Calculated properties

Q: What does PBE+D3(BJ) give for Al4Se3Te3 (P2/m)?
A: The formation energy is -0.5 eV per atom.

Q: What does r2SCAN give for Cd2STe (Cm) (+2% biaxial strain in the (010) plane)?
A: The unit-cell parameter a is 29.39 Å, the lattice constant b is 4.322 Å, the lattice parameter c is 7.756 Å, the calculated density is 5.204 g/cm3, the ⟨dNN⟩ is 2.641 Å and the minimum first-shell distance around Cd is 2.555 Å.

Q: What does PBEsol give for LaScAl2O6 (No. 44) (at 3 GPa)?
A: The calculated energy band gap is 3.7 eV.

Task: estimate the SCAN result for HfZr2NbS8 (Pmm2).
Answer: calculated energy band gap 0.0 eV

Task: estimate the PBE result for InAl2PAs2 (No. 44) (+1.2% biaxial strain in the (010) plane).
Answer: calculated energy band gap 1.2 eV

Task: estimate the SevenNet-l3i5 (machine-learned potential) result for CoSi2 (P6/mmm).
Answer: energy difference ΔE with respect to the fluorite structure 661.9 meV/atom

Q: What does rev-vdW-DF2 give for TaWS4 (No. 187)?
A: The density of states within about 0.2 eV of the Fermi energy is 0.393 states/eV per atom, the Hill-averaged shear modulus GH is 35.75 GPa, the E_VRH is 89.53 GPa, the elastic stiffness c11 is 221.8 GPa, the elastic stiffness c12 is 63.44 GPa and the elastic stiffness c13 is 10.23 GPa.

Task: estimate the r2SCAN result for TiTaC2 (No. 59) (+3% shear strain between [001] and [100]) (remark: without LO-TO splitting).
Answer: highest phonon wavenumber at q = 0 (without LO–TO splitting) 697 cm⁻¹

Q: What does MACE-MPA-0 (machine-learned potential) give for LiCu3In2 (P63/mmc)?
A: The formation energy is 0.1 eV per atom.

Task: estimate the PBE result for ordered Ge0.3Si0.7 (No. 160) (+3% biaxial strain in the (0001) plane).
Answer: volume per atom 22 A^3/atom

Task: estimate the PBEsol result for Hf2TiVO8 (No. 8) (-1% biaxial strain in the (100) plane).
Answer: volume per atom 13 A^3/atom

Q: What does PBE0@PBE give for ordered Sn0.25Ge0.25Si0.5O2 (No. 71)?
A: The calculated lowest direct band-gap energy E_dir is 5.145 eV.

Task: estimate the LDA result for ScB2N3 (No. 193).
Answer: lowest zone-center optical phonon frequency (negative if imaginary) -165.1 cm⁻¹

Task: estimate the r2SCAN result for H2Cd2SiO5 (No. 44) (on the lattice of H2Zn2SiO5).
Answer: ⟨dNN⟩ 1.473 Å and average Cd-site bond length (4 nearest neighbors) 2.089 Å

Task: estimate the PBE result for KCuTiN2 (No. 115).
Answer: conduction-band effective mass 0.87 m₀

Measurements on WS2 (P63/mmc) find a highest zone-centre phonon of 438.3 cm⁻¹ (powder, 300 K, infrared reflectance).
Q: What does r²SCAN+rVV10 give for 2H-WS2 (remark: without LO-TO splitting)?
A: The highest phonon wavenumber at q = 0 (without LO–TO splitting) is 441 cm⁻¹.

Q: What does PBEsol give for NaAgBr2 (No. 123)?
A: The θD from the mean sound velocity is 180.4 K.

Q: What does PBE give for trirutile ZnTa2O6 (-0.8% uniaxial strain along [110])?
A: The mean lateral strain ε_lat is 0.141 %.

Q: What does PET-MAD-S 1.6 (machine-learned potential) give for PdAu (No. 166) (+2.4% biaxial strain in the (0001) plane)?
A: The volume per atom is 17 A^3/atom.

Q: What does LDA give for TiN (No. 194)?
A: The density of states within about 0.2 eV of the Fermi energy is 0.355 states/eV per atom.

When AlYO3 (phase not stated) is measured, the static permittivity is 16 (77 K, at 10 GHz).
Q: What does PBE give for AlYO3 (P3m1)?
A: The ε(0) is 12.

Q: What does r²SCAN+rVV10 give for FeNbS4 (No. 187)?
A: The density of states within about 0.2 eV of the Fermi energy is 0.596 states/eV per atom, the degree of spin polarisation around EF is 19.25 % and the largest single-site spin moment (m_max) is 2.164 Bohr magnetons.

Q: What does PBE+D3(BJ) give for BiSb3Te6 (R3m)?
A: The unit-cell parameter a is 4.301 Å, the lattice parameter c is 59.93 Å, the calculated density is 6.954 g/cm3 and the ⟨dNN⟩ is 3.049 Å.

Task: estimate the PBEsol result for AlN (+2.25% shear strain between [1-100] and [0001]).
Answer: ⟨dNN⟩ 1.888 Å, minimum first-shell distance around N 1.887 Å and distance from nitrogen to the furthest atom in its first coordination sphere 1.904 Å